DFT results

ZnAuPd2 [P4/mmm, No. 123]
functional: SG4
electronic DOS in a window of about ±0.4 eV centered on the Fermi energy: 0.300 states/eV per atom

C38-type AlMnGe
functional: DFT-HSE06
electronic DOS in a window of about ±0.4 eV centered on the Fermi energy: 0.312 states/eV per atom
spin polarization ratio near the Fermi energy: -34.01 %
maximum site-projected spin moment: 3.519 μ_B
measured: ordered moment = 1.4 μB (powder, for Mn, neutron diffraction)

NbTi5CN5 [P3m1, No. 156], neutral native carbon interstitial, periodic cell with 48 atoms
functional: DFT-r2SCAN
electronic DOS in a window of about ±0.4 eV centered on the Fermi energy: 0.371 states/eV per atom

Al2Co2Si [P-3m1, No. 164], substitutional indium on the aluminum site, site fraction 1/12
functional: r2SCAN+rVV10
electronic DOS in a window of about ±0.4 eV centered on the Fermi energy: 0.567 states/eV per atom

TaPt4 [C2/m]
functional: r2SCAN+D3(BJ)+SOC
electronic DOS in a window of about ±0.4 eV centered on the Fermi energy: 0.882 states/eV per atom

Pd4Hf3Ge2Si2 [C2/m, No. 12]
functional: DFT-PBEsol
electronic DOS in a window of about ±0.4 eV centered on the Fermi energy: 0.326 states/eV per atom

Al2Ni3PdZr2 [P3m1, No. 156]
functional: DFT-PBEsol
electronic DOS in a window of about ±0.4 eV centered on the Fermi energy: 0.619 states/eV per atom

ordered Ba0.5Ca0.5RhGe [P4mm, No. 99], substitutional silicon on the germanium site (site 2 of 2), site fraction 1/8
functional: DFT-PBEsol
electronic DOS in a window of about ±0.4 eV centered on the Fermi energy: 0.533 states/eV per atom

La2BiO2 [I4/mmm], Mg substituting for Bi, 11.1% Mg
functional: DFT-r2SCAN
remark: doubtful: the k-mesh, or the interpolation on it, may be too coarse
electronic DOS in a window of about ±0.4 eV centered on the Fermi energy: 0.168 states/eV per atom

CaMg11Pd [C2/m], neutral Pd vacancy, 52-atom cell
functional: DFT-HSE06
electronic DOS in a window of about ±0.4 eV centered on the Fermi energy: 0.420 states/eV per atom

LuCu6O8 [I4/mmm], N substituting for O, 1 in 16
functional: r2SCAN+SOC
electronic DOS in a window of about ±0.4 eV centered on the Fermi energy: 0.435 states/eV per atom

NbMoSSe3 [Pmm2], P substituting for S, 1 in 4
functional: HISS
electronic DOS in a window of about ±0.4 eV centered on the Fermi energy: 0.282 states/eV per atom

Ti2Sr2AsSbOF2 [I4mm, No. 107], substitutional chlorine on the oxygen site, site fraction 1/4
functional: HSEsol
electronic DOS in a window of about ±0.4 eV centered on the Fermi energy: 0.209 states/eV per atom

Pt2RhB [Pmmn, No. 59], neutral rhodium vacancy defect, periodic cell with 32 atoms
functional: DFT-r2SCAN
electronic DOS in a window of about ±0.4 eV centered on the Fermi energy: 0.634 states/eV per atom

In3AgY3Ge2 [P31m, No. 157], neutral native silver interstitial, periodic cell with 27 atoms
functional: DFT-HSE06
electronic DOS in a window of about ±0.4 eV centered on the Fermi energy: 0.355 states/eV per atom

AlB2-type MoB2, substitutional nitrogen on the boron site, with 6.25% nitrogen
functional: DFT-HSE06
electronic DOS in a window of about ±0.4 eV centered on the Fermi energy: 0.261 states/eV per atom